Formula & Space group & experiment & Method & Remark & Result \\
\hline
Fe$_{4}$Co$_{3}$Pt & P4/mmm & - & EAM (force field) & - & elastic constant C44 133.9 GPa \\
B1 ZrN & - & C44 138 GPa (295 K, neutron scattering) & PBEsol & - & elastic constant C44 124.8 GPa \\
Co2CuAl2 & R3m & - & EAM (force field) & - & elastic constant C44 34.38 GPa; Poisson's ratio (Hill average) 0.319; longitudinal speed of sound in a polycrystal 4.735 km/s; transverse speed of sound in a polycrystal 2.444 km/s; elastic Debye temperature 343.5 K \\
TiTaNbRu9 & P4mm & - & MACE-MPA-0 (machine-learned potential) & - & elastic constant C44 118.2 GPa; Poisson's ratio (Hill average) 0.332; longitudinal speed of sound in a polycrystal 5.667 km/s; transverse speed of sound in a polycrystal 2.842 km/s; elastic Debye temperature 386.7 K \\
CuAlTe2 & P3m1 & CuAlTe2 (chalcopyrite, I-42d): Debye temperature 303 K & PBEsol & doubtful & elastic constant C44 15.33 GPa; Poisson's ratio (Hill average) 0.378; longitudinal speed of sound in a polycrystal 3.746 km/s; transverse speed of sound in a polycrystal 1.658 km/s; elastic Debye temperature 185.6 K \\
WNi2Al & Fm-3m & - & PBE & - & elastic constant C44 106.2 GPa; Poisson's ratio (Hill average) 0.396 \\
Zr5Sn3 & P63/mcm & - & r²SCAN & - & elastic constant C44 56.35 GPa; Poisson's ratio (Hill average) 0.271; longitudinal speed of sound in a polycrystal 5.075 km/s; transverse speed of sound in a polycrystal 2.844 km/s; elastic Debye temperature 332.4 K \\
Ru & Fm-3m & Ru (A3, P63/mmc): Debye temperature 580 K; Ru (P63/mmc): longitudinal speed of sound 6530 m/s; Ru (hcp, P63/mmc): Poisson's ratio 0.25, transverse speed of sound 3740 m/s & WC & - & elastic constant C44 261.4 GPa; Poisson's ratio (Hill average) 0.250; longitudinal speed of sound in a polycrystal 6.933 km/s; transverse speed of sound in a polycrystal 4.001 km/s; elastic Debye temperature 556.1 K \\
CsCl-type RuAl & - & Poisson's ratio 0.28 (polycrystal, experimental column of Table 8) & PBE & - & elastic constant C44 125.5 GPa; Drude plasma energy (mean over directions) 7.662 eV; resistivity times mean free path, ρλ (mean over directions) 5.656 10⁻¹⁶ Ω m²; Poisson's ratio (Hill average) 0.277; longitudinal speed of sound in a polycrystal 6.657 km/s; transverse speed of sound in a polycrystal 3.696 km/s \\
ordered LaIn$_{0.5}$Ga$_{0.5}$O$_{3}$ & R3 & - & MACE-MPA-0 (machine-learned potential) & - & elastic constant C44 39.70 GPa \\
ordered BaPd$_{2}$P$_{0.5}$As$_{1.5}$ & P4mm & - & PET-OMat-S (machine-learned potential) & - & elastic constant C44 21.73 GPa \\
In$_{2}$Al$_{2}$O$_{3}$S$_{3}$ & R3 & - & MACE-MPA-0 (machine-learned potential) & - & elastic constant C44 24.28 GPa \\